Crystal & Space group & Case & Functional & Remark & Result & observed \\
\hline
zirconium oxide & Pbcn & - & RPBE & - & calculated smallest direct gap 3.907 eV & ZrO2 (monoclinic, P21/c): smallest direct gap 5.3 eV (electron energy loss spectroscopy) \\
gallium aluminum antimonide (Ga₆AlSb₇) & Imm2 & - & GGA-PBEsol & - & calculated Eg 0.18 eV & - \\
InGa3TeSe3 & P3m1 & - & PET-OMat-S+D3(BJ) (machine-learned potential) & - & compression modulus 28 GPa & - \\
copper gallium disulfide & P4/mmm & - & PET-OMat-S (machine-learned potential) & without LO-TO splitting & highest Γ-point phonon frequency 279 cm^-1 & CuGaS2 (chalcopyrite, I-42d): highest zone-centre phonon 372 cm⁻¹ (Raman spectroscopy) \\
W-Pt compound WPt & P4/mmm & uniaxially strained by -4.5% along [110], zero transverse strain & EAM (force field) & - & minimum optical phonon frequency ω_min at the Γ point (imaginary modes negative) 83.58 cm^-1 & - \\
CsCl-type iron rhodium & - & under biaxial strain of -4.5% in the (001) plane, other dimensions fixed & PET-OMat-S (machine-learned potential) & - & E_strain 36.82 meV/atom; average in-plane normal stress (+ tensile, − compressive) -13.66 GPa & - \\
molybdenum vanadium nitride (MoVN₂) & P4/mmm & at a pressure of 2.5 GPa & r²SCAN & - & density of states within about 0.2 eV of the Fermi energy 0.739 states/eV per atom & - \\
BaSrHfSnO₆ & F4̄3m & - & SCAN & - & average volume per atom 13.8 Å³ per atom & - \\